DFT results

When Cu3TaAs2I2 in Cmm2, orthorhombic (+1.5% biaxial strain in the (010) plane, other dimensions held) is calculated with GGA-PBEsol, the me* is 1.31 mₑ. We ran DFT-LDA on RbAgCuBr4 in P42/mmc and found that its average DOS within approximately ±0.4 eV of the Fermi level is 0.211 states/eV per atom. When a free-standing 2D crystal of MoTe2 (+1.5% uniaxial strain in its plane, at right angles to a shortest lattice vector, other dimensions held) is calculated with GGA-PBEsol, the work function Φ is 4.59 eV. When MgSnBi2 in R3m, rhombohedral is calculated with GGA-PBEsol, the average DOS within approximately ±0.2 eV of the Fermi level is 0.368 states/eV per atom and the Fermi-surface average of vF is 7.112 10⁵ m/s. We ran RPBE+U on Na2NiTiO4 in P2/m (-0.75% biaxial strain in the (100) plane) and found that its maximum local spin moment is 1.794 μB. We ran PBE+D3(BJ) on LiAgF2 in R-3m, rhombohedral (-1% uniaxial strain along [1-100]) (remark: doubtful) and found that its reciprocal of the direction-averaged inverse hole effective mass is 1.103 mₑ. When SnSi3 in Cmcm (on the lattice of GeSi3) is calculated with GGA-PBEsol, the modulus of rigidity (Hill average) is 41.66 GPa, the polycrystalline Young's modulus (Hill) is 112.3 GPa, the Poisson's ratio (Voigt–Reuss–Hill average) is 0.348, the longitudinal sound speed in the polycrystalline material is 6.612 km/s, the speed of sound (shear waves, polycrystal) is 3.195 km/s and the Debye temperature ΘD from the average sound velocity is 389.7 K. We ran DFT-LDA on Co2PtAl4 in Cm, monoclinic and found that its calculated bandgap energy is 0.00 eV. When Y2ScInN4 in R3m, rhombohedral (+2.4% biaxial strain in the (11-20) plane, other dimensions held) is calculated with GGA-PBEsol, the me* is 0.36 mₑ. When TaNb3P4 in Pmm2, orthorhombic is calculated with PET-MAD-S 1.6 (machine-learned potential), the modulus of rigidity (Hill average) is 73.34 GPa and the polycrystalline Young's modulus (Hill) is 191.8 GPa. When Au2S3I in R-3m is calculated with SevenNet-l3i5 (machine-learned potential), the formation enthalpy is 0.05 eV atom⁻¹. When HfZrSO in P3m1, trigonal is calculated with GGA-PBEsol, the formation enthalpy is -1.99 eV atom⁻¹. When AlNbO4 in P21/c, monoclinic is calculated with GGA-PBE, the reciprocal of the direction-averaged inverse hole effective mass is 1.573 mₑ. When Al3AsSb2 in P3m1 (+4.5% shear strain between [0001] and [1-100]) is calculated with GGA-PBEsol (remark: without LO-TO splitting), the highest Γ-point phonon frequency is 353 cm⁻¹. When GeSi5C5Sn in P3m1, trigonal is calculated with rev-vdW-DF2, the formation enthalpy is -0.10 eV atom⁻¹. We ran GGA-PBEsol on τ-MnAl in P4/mmm and found that its total magnetic moment per atom is 1.16 Bohr magnetons per atom. When B2 CuZr is calculated with GGA-PBE (remark: doubtful: it includes the strain energy of another functional's geometry), the formation enthalpy is -0.10 eV atom⁻¹. We ran RPBE on PtIn2 in Fm-3m, cubic and found that its average DOS within approximately ±0.2 eV of the Fermi level is 0.408 states/eV per atom and its Fermi-surface average of vF is 10.80 10⁵ m/s. We ran GGA-PBEsol on Rb2Se3 in Cmc21, orthorhombic (-0.75% uniaxial strain along [010]) and found that its cell parameter a is 7.616 Å, its b-axis length is 10.90 Å, its c lattice constant is 7.737 Å, its density ρ is 4.217 g/cc, its mean nearest-neighbor separation is 2.802 Å and its minimum first-shell distance around Rb is 3.365 Å. As measured, Rb2Se3 (Cmc21) has a = 7.856, b = 10.858, c = 7.977 Å (diffraction, on the paper's own axes). When GeSiN2O in P21, monoclinic (+1.5% biaxial strain in the (100) plane) is calculated with HSE06@PBE, the calculated direct band gap is 4.950 eV. We ran SCAN on BaPbZr2O6 in Pmm2, orthorhombic (at 2.5 GPa) (remark: doubtful) and found that its reciprocal of the direction-averaged inverse hole effective mass is 1.681 mₑ. When CuY3S3TeSe in P-6, hexagonal is calculated with PET-OMat-S (machine-learned potential), the formation enthalpy is -1.26 eV atom⁻¹. When SnSi6Ge7 in R3, rhombohedral is calculated with GFN1-xTB (tight binding), the C13 is 45.77 GPa, the C33 is 137.7 GPa, the C44 is 33.52 GPa, the Poisson's ratio (Voigt–Reuss–Hill average) is 0.290, the Vickers hardness (empirical model) is 5.610 GPa and the longitudinal sound speed in the polycrystalline material is 5.614 km/s. We ran MACE-MPA-0 (machine-learned potential) on ZnSc2SiO6 in I4/m and found that its average volume per atom is 10.0 Å³/atom. We ran GGA-PBE on AuMgPt4 in P-6, hexagonal and found that its average DOS within approximately ±0.2 eV of the Fermi level is 0.658 states/eV per atom. When ScZn2Ge in P4/mmm, tetragonal is calculated with GGA-PBEsol, the density ρ is 6.452 g/cc, the mean nearest-neighbor separation is 2.770 Å, the cell parameter a is 3.917 Å, the c lattice constant is 4.165 Å and the average nearest-neighbor distance at the 12-coordinate Sc site is 2.829 Å. We ran DFT-LDA on graphite (C) in P63/mmc (+1% biaxial strain in the (0001) plane) and found that its lowest Γ-point phonon frequency excluding acoustic modes (imaginary reported as negative) is 45.44 cm⁻¹. When Sb2OSe2 in P4/nmm, tetragonal (-1% uniaxial strain along [100]) is calculated with PBE+D3(BJ), the E_strain is 0.606 meV atom⁻¹ and the longitudinal stress in uniaxial tension (+) or compression (−) is -0.871 GPa. When GaAlN2 in P3m1, trigonal (P3m1 order with 12% unlike pairs) is calculated with GGA-PBEsol, the density ρ is 4.742 g/cc, the mean nearest-neighbor separation is 1.912 Å, the cell parameter a is 3.148 Å and the c lattice constant is 20.36 Å. We ran GGA-PBE on Bi2TiAlO6 in Amm2, orthorhombic and found that its average DOS within approximately ±0.2 eV of the Fermi level is 0.345 states/eV per atom, its spin polarization P close to the Fermi level is 42.55 % and its maximum local spin moment is 0.372 μB. We ran GGA-PBEsol on AgCoCuBi in P3m1, trigonal and found that its density ρ is 10.44 g/cc, its mean nearest-neighbor separation is 2.591 Å, its cell parameter a is 3.306 Å, its c lattice constant is 7.380 Å and its average nearest-neighbor distance at the 12-coordinate Co site is 2.958 Å. When Ru in Fm-3m, cubic is calculated with DFT-LDA (remark: doubtful), the average DOS within approximately ±0.2 eV of the Fermi level is 1.015 states/eV per atom.